First-principles data

With r2SCAN, we obtain for trigonal In$_{2}$AsSb in No. 156 (remark: without LO-TO splitting) a highest-frequency Γ mode without LO–TO splitting of 204 cm^-1. With PBEsol, we obtain for tetragonal In$_{2}$PAs in No. 115 (under 4 GPa) (remark: without LO-TO splitting) a highest-frequency Γ mode without LO–TO splitting of 325 cm^-1. In the lab, unstrained BaZrO3 (cubic perovskite, Pm-3m) shows a highest zone-centre phonon of 516 cm⁻¹ (single crystal, infrared reflectivity with Kramers-Kronig analysis). With PBE, we obtain for cubic barium zirconium oxide in No. 221 ((001) plane strained biaxially by -0.75%) (remark: without LO-TO splitting) a highest-frequency Γ mode without LO–TO splitting of 490 cm^-1. Calculations on orthorhombic TiWO$_{4}$ in No. 65 with PBE (remark: without LO-TO splitting) yield a highest-frequency Γ mode without LO–TO splitting of 653 cm^-1. With LDA, we obtain for tetragonal Sn$_{2}$CSi in No. 115 (remark: without LO-TO splitting) a highest-frequency Γ mode without LO–TO splitting of 508 cm^-1. With PBEsol, we obtain for Zr8C3N5 in C2/m (C2/m order with 54% unlike pairs) (remark: without LO-TO splitting) a highest-frequency Γ mode without LO–TO splitting of 615 cm^-1. With PBEsol, we obtain for tetragonal CoAgAl$_{2}$ in No. 123 (ε$_{biax}$ = -3.6% in the (001) plane, all other strains zero) (remark: without LO-TO splitting) a highest-frequency Γ mode without LO–TO splitting of 376 cm^-1. Calculations on rhombohedral Rb$_{2}$ClI in No. 166 with MACE-MPA-0 (machine-learned potential) (remark: without LO-TO splitting) yield a highest-frequency Γ mode without LO–TO splitting of 105 cm^-1.